DFT results

## monoclinic In₂AlP₃(010) slab (space group Cc), 12.2 Å thick
HSE06@PBE results
calculated Eg (direct): 2.268 eV

## orthorhombic ordered W₀.₅Mo₀.₅Te₂ (space group Pmmn)
HSE06@PBE results
calculated Eg (direct): 1.266 eV

## wurtzite CdSe(101̄0) slab, 11.2 Å thick
hybrid DFT (HSE06) results
calculated Eg (direct): 2.067 eV
measured: bulk CdSe (hexagonal, P63mc): band gap = 1.7 eV

## GaAs(110) slab, 8.0 Å thick
HSE03 results
calculated Eg (direct): 1.830 eV
measured: bulk GaAs (zincblende, F-43m): band gap = 1.42 eV (298 K)

## wolframite InTaO₄
HSE06@PBE results
calculated Eg (direct): 5.639 eV

## TiPBr (space group P3m1), sheet, 1 layer
hybrid DFT (HSE06) results
calculated Eg (direct): 2.314 eV

## rhombohedral Bi₂Te₂S (space group R3̄m)
PBEsol+D3(BJ) results
remark: doubtful: the gap is so narrow that the bands may be crossed or inverted
calculated Eg (direct): 0.062 eV
measured: band gap = 0.22 eV (polycrystal, from the Seebeck coefficient against temperature)

## r-BN (space group R3m), sheet, 2 layers
HSE06@PBE results
calculated Eg (direct): 5.950 eV
measured: BN (hexagonal (h-BN), P63/mmc): smallest direct gap = 6.45 eV (film, doped, 300 K, photocurrent excitation spectroscopy)

## VCoSi (space group F-43m)
DFT (r2SCAN) results
calculated Eg (direct): 1.378 eV

## tetragonal Rb₄HCl₃(110) slab (space group P4/mmm), 12.9 Å thick
PBE0@PBE results
calculated Eg (direct): 4.680 eV

## cubic Li₂S
TPSS results
calculated Eg (direct): 4.343 eV

## tetragonal SnPbO₂ (space group P4/nmm), nanosheet, layer count 1
HSE06@PBE results
calculated Eg (direct): 3.531 eV

## tetragonal Bi₂O₂Se(101) slab (space group I4/mmm), 11.2 Å thick
DFT-LDA results
calculated Eg (direct): 1.401 eV

## BeSnP₂, (110)-cut slab, thickness ≈ 10 Å, indices referred to the ordered cell
DFT (PBEsol) results
calculated Eg (direct): 0.703 eV

## trigonal BaAg₂S₂ (space group P3̄m1)
DFT (PBEsol) results
calculated Eg (direct): 0.732 eV

## orthorhombic PdSeS(100) slab (space group Pca2₁), 8.7 Å thick
hybrid DFT (HSE06) results
calculated Eg (direct): 0.669 eV
measured: bulk PdSeS (alloy, Pbca): band gap = 0.65 eV

## HgZnS2 (space group P3m1), (11-20) surface, 3.9 Å film
HSEsol results
calculated Eg (direct): 3.227 eV

## Ga2AlP2As (space group Imm2)
RPBE results
calculated Eg (direct): 1.694 eV

## monoclinic ordered Hf₀.₅Ti₀.₅S₃ (space group Pm)
DFT-LDA results
calculated Eg (direct): 0.533 eV

## rhombohedral In₂S₃(0001) slab (space group R3̄c), 11.6 Å thick
HSE06@PBE results
calculated Eg (direct): 1.708 eV
measured: bulk In2S3 (β, tetragonal, spinel type, I41/amd): smallest direct gap = 2.03 eV

## Al2NP (space group P3m1), (11-20) surface, 6.9 Å film
RPBE+D3 results
calculated Eg (direct): 1.626 eV

## t-ZrO₂(100) slab, 10.7 Å thick
DFT (PBEsol) results
calculated Eg (direct): 3.462 eV
measured: ZrO2 (tetragonal, P42/nmc): smallest direct gap = 5.87 eV (film, nanostructure, 5 nm layers in Al2O3 nanolaminate, Al2O3 absorption subtracted, optical transmission and reflection)

## orthorhombic GeS (space group Pnma), sheet, 2 layers
DFT-LDA results
calculated Eg (direct): 1.282 eV
measured: bulk GeS (Pnma): smallest direct gap = 1.7 eV (single crystal, 20 K, photoreflectance)

## trigonal YCuTe₂(112̄0) slab (space group P3m1), 8.6 Å thick
DFT (PBEsol) results
calculated Eg (direct): 1.196 eV